Computed values

Cu2InAlO4 in P2/m ((100) in-plane biaxial strain of +0.5%) was studied in HSE06, where its computed electronic band gap equals 2.09 eV.
Within LDA, ScAu4As2 in P4_2/mnm is found to have a computed electronic band gap of 0.00 eV.
WTe2 in P-6m2 ((0001) in-plane biaxial strain of -0.5%) was studied in rev-vdW-DF2, where its computed electronic band gap equals 0.90 eV. As measured, WTe2 (1T' monolayer, Pmn21) has a band gap of 0.06 eV (monolayer, film, ARPES).
Within HSE06, TaNbO5 in Pmc2_1 is found to have a computed electronic band gap of 3.99 eV.
Within PBEsol, Sn7C2Si5 in R3m is found to have a computed electronic band gap of 0.00 eV.
Ti2MoGe2Si4 in C222 was studied in mBEEF, where its computed electronic band gap equals 0.00 eV.
Cs3SO4H in P-43m was studied in MN12-SX, where its computed electronic band gap equals 2.57 eV.
Within AM05, LaZrAs2 in R-3m is found to have a computed electronic band gap of 0.00 eV.